Computed values

Formula & Symmetry & Case & measured & Theory & Remark & Highest optical phonon frequency at Γ [cm-1] \\
\hline
tetragonal CsMg₄Bi₃ & P4/mmm & - & - & AM05 & without LO-TO splitting & 256 \\
tetragonal Mg₂Y & I4/mmm & - & - & DFT-HSE06 & without LO-TO splitting & 228 \\
tetragonal WCu₄ & I4/m & - & - & DFT-PBEsol & without LO-TO splitting & 250 \\
orthorhombic In₇N₃As₃Sb & Imm2 & - & - & DFT-PBEsol & without LO-TO splitting & 478 \\
triclinic TiAgF₆ & P1̄ & - & - & vdW-DF & without LO-TO splitting & 581 \\
orthorhombic Ta₃W₅ & Pmm2 & - & - & PET-OMAD-S (machine-learned potential) & without LO-TO splitting & 254 \\
tetragonal ordered AgI₀.₂₅Cl₀.₂₅Br₀.₅ & I4̄ & - & - & PET-OMat-S (machine-learned potential) & without LO-TO splitting & 157 \\
orthorhombic Au₂HgSiS₂Se₂ & Fmm2 & on the lattice of Ag2HgSiS2Se2 & - & DFT-r2SCAN & without LO-TO splitting & 452 \\
rhombohedral COS & R3m & at 4.5 GPa & COS (R3m): highest zone-centre phonon = 2004 cm⁻¹ (film, 65 K, infrared transmission at normal incidence) & rVV10 & without LO-TO splitting & 1958 \\
cubic MgGa₂Se₄ & Fd3̄m & on the lattice of MgSc2Se4 & - & DFT-HSE06 & without LO-TO splitting & 243 \\
tetragonal ordered Ga₀.₅Al₀.₅N & P4/mmm & at 6 GPa & - & DFT-HSE06 & without LO-TO splitting & 700 \\
trigonal MgPd₃Co₂ & P3̄m1 & - & - & DFT-PBEsol & without LO-TO splitting & 322 \\
monoclinic BaNb₂O₆ & C2/m & -2.4% uniaxial strain along [001], other dimensions held & - & DFT-PBEsol & without LO-TO splitting & 842 \\
tetragonal ordered Mg₀.₈Hg₀.₂O & I4/m & - & - & DFT-PBEsol & without LO-TO splitting & 594 \\
trigonal Hg₆SSe₅ & P3m1 & - & - & Stillinger-Weber (force field) & without LO-TO splitting & 334 \\
monoclinic LuBrI₂ & P2₁/m & - & - & HSE06+D3(BJ) & without LO-TO splitting & 167 \\